Simulation summary

r²SCAN predicts that manganese metavanadate (MnV₂O₆) in #21 has a calculated bandgap energy of 1.30 eV. Experiment gives MnV2O6 (C2/m) a band gap of 1.31 eV (powder, diffuse reflectance).